Calculated properties

Na2BaSe2 (P-3m1) was studied in r2SCAN, where its r2SCAN electronic dielectric constant equals 4.09.
Zn3As2 (Pn-3m, No. 224) was studied in HSE06, where its density equals 5.60 g/cc and its signed distance to the hull of all other phases (positive above) equals 196 meV per atom. Measurements on Zn3As2 (phase not stated) find a density of 5.528 g/cm³ (298 K).
Within r2SCAN, MgIr2Se4 (Fd-3m, No. 227) is found to have a net spin moment of 0.0 μB per atom.
Within PBE, LaOs2B2 (Fddd, No. 70) is found to have a formation enthalpy of -0.4 eV/atom.
Within r2SCAN, Tl2CdPdCl6 (I4/mmm, No. 139) is found to have a cell volume per atom of 27 Å3/atom.
Within r2SCAN, Re2RuAl2 (I4/mmm) is found to have a shear modulus of 135 GPa and a Young's modulus of 343 GPa.
Within HSE06+D3, Ca2Si (Fm-3m) is found to have a formation enthalpy of -0.5 eV/atom. In the lab, Ca2Si (Pnma) shows a formation enthalpy of -168 kJ/mol (powder, 298 K, Knudsen effusion mass spectrometry and microbalance).
NiMnFeF6 (P312, No. 149) was studied in PBE, where its density equals 4.29 g/cc, its signed distance to the hull of all other phases (positive above) equals 125 meV per atom and its atomisation energy per atom equals 4.22 eV/atom.